Experimentally, CaB6 (Pm-3m) has a = 4.153 Å (CaB6 type). We ran revPBE on CaB₆ (Pm3̄m) and found that its unit cell dimension a is 4.172 Å.
When KLuW₂O₈ (C2/c) is calculated with DFT (PBE) (remark: without LO-TO splitting), the highest Γ-point phonon frequency is 907 cm^-1.
Measurements on PbTaSe2 (P-6m2) find a = 3.45, c = 9.35 Å (alpha phase, hexagonal, X-ray diffraction). We ran rVV10 on PbTaSe2 (P-6m2) and found that its unit cell dimension a is 3.510 Å and its unit-cell parameter c is 9.550 Å.
We ran DFT (r2SCAN) on Mn5Si3O12 (Ia-3d) and found that its ΔEf is -2.43 eV atom⁻¹.